Calculated properties

Compound, Space group, Case, Functional, Remark, Highest optical phonon frequency at Γ [cm-1], experiment
CuPt-ordered In2PAs, R3m, "+1% uniaxial strain along [0001], other dimensions held", PET-OMAD-S (machine-learned potential), without LO-TO splitting, 298, -
PbF2, P42/mnm, at 2.5 GPa, PET-OMAD-S+D3(BJ) (machine-learned potential), without LO-TO splitting, 401, "PbF2 (Fm-3m) at ambient pressure: highest zone-centre phonon = 257 cm⁻¹ (300 K, Raman scattering)"
SnGe5N8, "F-43m, No. 216", -, PET-MAD-S 1.6 (machine-learned potential), without LO-TO splitting, 927, -
PdNi3Ge2Si2, "Pm, No. 6", -, PET-OMat-S (machine-learned potential), without LO-TO splitting, 390, -
Pd3Mg3Al2, "Pmm2, No. 25", -, PET-OMat-S (machine-learned potential), without LO-TO splitting, 344, -
hexagonal cadmium(II) selenide, -, -, LDA, without LO-TO splitting, 192, -
Ge3Si5, Amm2, +1.5% biaxial strain in the (001) plane, r2SCAN, without LO-TO splitting, 476, -
copper monoxide (CuO), "Fm-3m, No. 225", at 8 GPa, PBEsol, without LO-TO splitting, 411, "CuO (monoclinic tenorite, C2/c) at ambient pressure: highest zone-centre phonon = 633.5 cm⁻¹ (powder, in situ Raman)"
MgAlPO5, "P2_1/c, No. 14", +2.25% shear strain between [010] and [001], PBEsol, without LO-TO splitting, 1155, -
MnFe3, Cmmm, -, LDA, without LO-TO splitting, 286, -
Ni7Sn4, "P-6m2, No. 187", -, PET-OMat-S (machine-learned potential), without LO-TO splitting, 263, -
Ti4MoC5, R-3m, -, PET-MAD-S 1.6 (machine-learned potential), without LO-TO splitting, 686, -
YScInN3, "P3m1, No. 156", "-3% uniaxial strain along [0001], other dimensions held", PBEsol, without LO-TO splitting, 604, -
ScNbH2, "Pmmm, No. 47", "+2.4% uniaxial strain along [100], other dimensions held", PBEsol, without LO-TO splitting, 1419, -
RuCo, "Pm-3m, No. 221", -, PBEsol, without LO-TO splitting, 219, -
tetragonal tungsten silicide, "I4/mmm, No. 139", "-2.25% uniaxial strain along [100], other dimensions held", PET-OMAD-S (machine-learned potential), without LO-TO splitting, 430, "WSi2 (I4/mmm): highest zone-centre phonon = 450 cm⁻¹ (film, Raman scattering)"
TaNb5C3N3, "Cm, No. 8", -, SevenNet-0 (machine-learned potential), without LO-TO splitting, 593, -
NaCl-type thallium monobromide, -, -, PBEsol, without LO-TO splitting, 59, TlBr (Pm-3m): zone-centre TO phonon = 43 cm⁻¹ (infrared reflectivity oscillator fit)
PbGe11, "P3m1, No. 156", -, PET-OMAD-S (machine-learned potential), without LO-TO splitting, 273, -
wurtzite boron monophosphide, -, +3% uniaxial strain along [11-20], PBE, without LO-TO splitting, 786, "unstrained BP (zinc blende, F-43m): highest zone-centre phonon = 794 cm⁻¹ (300 K, Raman scattering)"
Ga3AlAs4, "P3m1, No. 156", +2.4% uniaxial strain along [0001], PBEsol, without LO-TO splitting, 352, -
CuNi3, Pm-3m, -, PBE, without LO-TO splitting, 245, -
CdMgTe2, "P3m1, No. 156", -, PBEsol, without LO-TO splitting, 245, -
Bi2TiAlO6, "P4/mmm, No. 123", -, MACE-MPA-0 (machine-learned potential), without LO-TO splitting, 615, -
Li2ClBr, P3m1, -1% biaxial strain in the (0001) plane, r2SCAN, without LO-TO splitting, 379, -
TiTaC2, "Pmmn, No. 59", +3% shear strain between [001] and [100], PET-MAD-S 1.6 (machine-learned potential), without LO-TO splitting, 659, -
Ge3Si3N8, C2, +1.6% uniaxial strain along [001], PBEsol, without LO-TO splitting, 904, -
stishovite (silicon(IV) oxide), -, -1.2% uniaxial strain along [110], PBEsol, without LO-TO splitting, 941, "unstrained SiO2 (rutile (stishovite), P42/mnm): highest zone-centre phonon = 967 cm⁻¹ (Raman scattering)"
zinc-blende indium mononitride, -, +1.5% uniaxial strain along [110], PET-OMat-S (machine-learned potential), without LO-TO splitting, 433, "InN (F-43m): highest zone-centre phonon = 457 cm⁻¹ (film, Raman scattering)"
KLaO2, R-3m, +2.4% biaxial strain in the (10-10) plane, LDA, without LO-TO splitting, 413, -
MnHg, Pm-3m, on the lattice of MnPd, r2SCAN, without LO-TO splitting, 217, -
AlBN2, "P3m1, No. 156", +1% biaxial strain in the (0001) plane, PBEsol, without LO-TO splitting, 1017, -